Simulation summary

## monoclinic cobalt nickel germanide (CoNiGe2) (P21), on the lattice of CoPdGe2
PBEsol results
mean nearest-neighbour (NN) spacing: 2.382 Å
⟨d⟩ from the Ni site to its 13 NNs: 2.748 Å

## cubic YPb3 intermetallic (Pm-3m)
PBEsol results
volume per atom: 27.8 Å³/atom
experiment: volume 27.89 Å³/atom (diffraction)

## rhombohedral CoPdOS (R3m)
LAK results
remark: doubtful
electronic density of states near the Fermi level (within about 0.2 eV): 0.174 states/eV per atom

## beta-Ti3Au (Pm-3n), +0.8% biaxial strain in the (001) plane
PBEsol results
electronic density of states near the Fermi level (within about 0.2 eV): 0.971 states/eV per atom
strain energy: 1.577 meV/atom
mean in-plane stress σ∥ (positive = tensile): 2.388 GPa

## AgInAu2Sn (P3m1), -1.2% biaxial strain in the (10-10) plane
PBE results
unit-cell edge length c: 6.047 Å
theoretical density: 10.84 g/cm3
mean nearest-neighbour (NN) spacing: 2.802 Å
shortest Sn–neighbor distance in the first coordination shell: 2.819 Å
first-shell Sn bond distance (max.): 3.684 Å
out-of-plane strain normal to (10-10): 2.243 %

## rhombohedral GaInPAs (R3m)
GFN1-xTB (tight binding) results
volume per atom: 24.4 Å³/atom

## cubic potassium bismuth tin oxide (KBiSn2O6) (Fm-3m)
r2SCAN results
volume per atom: 13.2 Å³/atom

## tetragonal Bi2O2Se (I4/mmm)
MACE-MPA-0 (machine-learned potential) results
volume per atom: 19.1 Å³/atom
experiment: volume 18.49 Å³/atom (diffraction)

## tetragonal GaPO4 (I-4), +3.6% uniaxial strain along [110], other dimensions held
MACE-MPA-0 (machine-learned potential) results
strain energy: 2.739 meV/atom
uniaxial tensile stress (negative in compression): 1.543 GPa

## tetragonal BeTeO4 (I-4)
r2SCAN results
bulk modulus B: 24 GPa

## monoclinic yttrium indium nitride (Y2InN3) (C2/m)
PBE results
calculated band gap Eg: 1.58 eV

## C54 TiSi2, +2.4% uniaxial strain along [010]
PBE results
first-shell Si bond distance (max.): 2.851 Å
average strain perpendicular to the loading direction: -0.146 %

## Sr2MnAlO6 (P4/mmm)
PBEsol results
theoretical density: 5.439 g/cm3
mean nearest-neighbour (NN) spacing: 2.025 Å
lattice parameter a: 3.772 Å
unit-cell edge length c: 7.578 Å
⟨d⟩ from the Al site to its 6 NNs: 1.909 Å

## hexagonal Pt3Zn3Sn2 intermetallic (P-6m2), +1.5% biaxial strain in the (0001) plane
PET-OMat-S (machine-learned potential) results
strain energy: 0.913 meV/atom
mean in-plane stress σ∥ (positive = tensile): 0.586 GPa

## PbBi2Te4, sheet
PBE results
IP: 5.36 eV

## tetragonal ZrHfGe2O8 (I-4), +0.8% biaxial strain in the (001) plane
MACE-MPA-0+D3(BJ) (machine-learned potential) results
volume per atom: 10.6 Å³/atom

## orthorhombic TiSO5 (Pnma), +2% uniaxial strain along [010], other dimensions held
PBEsol results
strain energy: 2.169 meV/atom
uniaxial tensile stress (negative in compression): 3.014 GPa

## orthorhombic HgZnSeTe (Pmm2), -1% biaxial strain in the (100) plane
PBE results
strain energy: 1.558 meV/atom
mean in-plane stress σ∥ (positive = tensile): -0.781 GPa

## cubic K2TlIn intermetallic (F-43m)
PBE results
lattice parameter a: 8.197 Å
theoretical density: 4.792 g/cm3
mean nearest-neighbour (NN) spacing: 3.550 Å
shortest K–neighbor distance in the first coordination shell: 3.550 Å
first-shell K bond distance (max.): 3.550 Å

## monoclinic magnesium copper fluoride (MgCuF3) (P2/m)
PBE results
theoretical density: 3.596 g/cm3
mean nearest-neighbour (NN) spacing: 1.903 Å
lattice parameter a: 3.854 Å
b: 3.141 Å
unit-cell edge length c: 5.677 Å
interaxial angle β in the conventional cell: 103.3 °

## Pt3NiSi4 (Pm)
PBEsol results
shortest Ni–neighbor distance in the first coordination shell: 2.341 Å
first-shell Ni bond distance (max.): 2.832 Å

## FeCr2O4 (Fd-3m), +2% biaxial strain in the (001) plane
MACE-MPA-0 (machine-learned potential) results
volume per atom: 11.3 Å³/atom
experiment: unstrained FeCr2O4 (Fd-3m): volume 10.50 Å³/atom (diffraction)

## orthorhombic titanium vanadium tungsten nitride (TiVW2N2) (C2221), -3% biaxial strain in the (001) plane
PBEsol results
calculated band gap Eg: 0.00 eV

## trigonal Zr2SSe2Te (P3m1), -1% uniaxial strain along [1-100]
PBE+D3(BJ) results
volume per atom: 24.6 Å³/atom

## HgZnTe2 (P3m1)
Stillinger-Weber (force field) results
volume per atom: 30.9 Å³/atom

## B8 FeO (P63/mmc)
PET-OMat-S (machine-learned potential) results
remark: doubtful: it relaxed to a cell whose proportions differ from the given one's by over 8%
volume per atom: 10.6 Å³/atom
experiment: FeO (R-3m): volume 10.05 Å³/atom (10 K, diffraction)

## BiSBr, freestanding sheet
PBE results
IP: 6.78 eV

## tetragonal BaTiO3 (P4mm), -1.5% biaxial strain in the (100) plane
CHGNet 0.3.0+D3(BJ) (machine-learned potential) results
volume per atom: 12.9 Å³/atom
experiment: unstrained BaTiO3 (P4mm): volume 12.81 Å³/atom (298 K, diffraction)

## rhombohedral lead tin iodide (PbSnI6) (R3), -1.6% uniaxial strain along [11-20]
r²SCAN+D3(BJ) results
volume per atom: 42.0 Å³/atom

## tetragonal manganese cobalt arsenide (MnCoAs) (P4/nmm)
LDA results
volume per atom: 12.0 Å³/atom

## monoclinic Ag5In4Sn intermetallic (Cm), +1% biaxial strain in the (010) plane
r2SCAN results
first-shell In bond distance (max.): 3.849 Å
out-of-plane strain normal to (010): -1.005 %

## thortveitite-type Cd2As2O7 (C2/m)
r2SCAN results
calculated band gap Eg: 2.54 eV